Simulation summary

r2SCAN predicts that bismuth incorporated on the niobium sublattice (BiNb) (site 1 of 2) in N3Nb2Ta (space group P-3m1) (1 in 16) has a ΔE_sub of 7.03 eV.
PET-OMat-S (machine-learned potential) predicts that AuSrZn (space group Pnma) has a θ_D from the mean sound velocity of 166.9 K.
HSE06+D3(BJ) predicts that a neutral Cu interstitial in HgBr2 (space group P-3m1) (27-atom cell) has a calculated max. energy gap near E_F of 1.488 eV, a calculated E_LUMO − E_HOMO of 0.284 eV and a largest atomic spin magnetic moment of 0.313 Bohr magnetons. When undoped HgBr2 (Cmc21) is measured, the band gap is 3.6 eV (diffuse reflectance).
LDA predicts that Ru substituting for Se (site 2 of 2) in gamma-GaSe (space group R3m) (1 in 14) (remark: doubtful: the moment doesn't fit the electron count, so bands are partly filled on this k-mesh) has a net magnetic moment of the simulation cell (spin only) of 1.574 Bohr magnetons and a largest atomic spin magnetic moment of 1.218 Bohr magnetons.
mBEEF gives nitrogen incorporated on the arsenic sublattice (NAs) (site 3 of 4) in ordered Ga0.75Al0.25As0.875Sb0.125 (space group Pmm2) (1 in 14) (remark: doubtful: it includes the strain energy of another functional's geometry) a ΔE_sub of 1.06 eV.
r2SCAN predicts that the (101) surface of Co3Ni2Al5 (space group P4/mmm) (11.1 Å film) (remark: doubtful: the cells may be in different spin or electronic states, so their differences needn't come from the stated change) has a specific surface energy of 2.56 J m⁻².
HSE06 gives bromine incorporated on the tellurium sublattice (BrTe) in AuCo2Te4 (space group I41/amd) (1 in 16) a ΔE_sub of 0.13 eV.
r2SCAN+SOC predicts that a neutral Ca-on-Pt antisite (4-fold site) in Ca2Pt3CuAl4 (space group P-4m2) (30-atom cell) has a D(E) averaged from about 0.4 eV below to about 0.4 eV above E_F of 0.459 states/eV per atom.
PBEsol gives the (010) surface plane of double perovskite Ca2CrO6Sb (11.0 Å film) a specific surface energy of 1.06 J m⁻².
LDA predicts that the (11-20) surface of Sc4InGaN2 (space group P-6m2) (6.4 Å film) has a workfunction of 3.12 eV.
r2SCAN predicts that BaO3Ta (space group Pm-3m) has a bulk elastic modulus of 196 GPa.
LDA predicts that PtSe4Te (space group C2/m) has a mean atomic volume of 22.7 Å³ per atom.
LDA predicts that GaNiPtRh (space group F-43m) has a magnetization M of 0.18 μB/atom.
HSE06 gives the (010) surface of Cu2HfS3 (space group P21/m) (7.3 Å film) a calculated energy band gap of 2.30 eV.
HSE06 gives the (010) surface plane of CdPb2Se2Te (space group Immm) (12.1 Å film) a calculated energy band gap of 0.78 eV.
r2SCAN+rVV10 predicts that a neutral tungsten vacancy defect (VW) (next to 6 Se) in Se6TaTe2W3 (space group P-6m2) (36-atom cell) has a D(E) averaged from about 0.4 eV below to about 0.4 eV above E_F of 0.506 states/eV per atom.
vdW-DF2 gives Sc8Ir2CuAu3In2 (space group Pm) (remark: doubtful: it includes the strain energy of another functional's geometry) a formation energy per atom of -0.70 eV atom⁻¹.
PBEsol gives tellurium incorporated on the chlorine sublattice (TeCl) (site 1 of 2) in Cl3HRb4 (space group Cmmm) (1 in 12) a net magnetic moment of the simulation cell (spin only) of 1 Bohr magnetons and a largest atomic spin magnetic moment of 0.271 Bohr magnetons.
LDA predicts that the (110) surface plane of Ag4Al3Cu (space group P2/m) (7.4 Å film) has a workfunction of 4.68 eV.
mBEEF predicts that a (001) film of BaIr4In6 (about 10 Å thick (on the ordered crystal's own axes), with Al for the outermost In) has a workfunction of 4.06 eV.
r2SCAN predicts that a neutral tellurium vacancy defect (VTe) (site 1 of 2) in As3SbTe4Y8 (space group R-3m) (32-atom cell, from the pure elements) has a defect formation enthalpy ΔH_f of 3.86 eV.
r2SCAN+rVV10 predicts that the (110) surface plane of CoRuScZr (space group F-43m) (4.5 Å film) has a workfunction of 3.92 eV.
r2SCAN predicts that a neutral argon interstitial (Ar_i) in Ag3Al4GaSr2 (space group P-4m2) (30-atom cell, from the pure elements) has a defect formation enthalpy ΔH_f of 4.05 eV.
BEEF-vdW gives a slab cut parallel to the (100) plane of GaPd2Y (about 7 Å thick, with In for the outermost Ga) a workfunction of 4.49 eV.
HSE06 predicts that ordered In0.75Al0.25As (space group Amm2) has a calculated max. energy gap near E_F of 0.873 eV and a calculated E_LUMO − E_HOMO of 0.873 eV.
r2SCAN predicts that ordered PtIn1.5Ga0.5 (space group Pn-3m) has a mixing energy relative to PtIn2 and PtGa2 in the Fm-3m structure of 45.06 meV/atom.
rev-vdW-DF2 gives a sheet of Hf2Ti2SnS10 (space group C2/m) (1 layer) a calculated energy band gap of 0.65 eV.
rev-vdW-DF2 predicts that rock-salt MgSe (space group Fm-3m) has a calculated max. energy gap near E_F of 1.776 eV and a calculated E_LUMO − E_HOMO of 1.776 eV. Experiment gives MgSe (zincblende, F-43m) a band gap of 4.0 eV.
PBEsol gives the (311) surface of L12 FePd3 (space group Pm-3m) (3.5 Å film) a magnetization M of 1.09 μB/atom.
r2SCAN+SOC gives the (10-10) surface plane of Cu2MgPd3 (space group P-3m1) (3.7 Å film) (remark: doubtful) a D(E) averaged from about 0.2 eV below to about 0.2 eV above E_F of 0.370 states/eV per atom.
HSE06 predicts that a neutral Sc-on-Au antisite in ScPdAuAg (space group I-4m2) (32-atom cell) has a D(E) averaged from about 0.4 eV below to about 0.4 eV above E_F of 0.361 states/eV per atom.
r2SCAN predicts that the (100) surface plane of PbS5Sr4 (space group I4/mmm) (8.4 Å film) has a calculated energy band gap of 2.07 eV.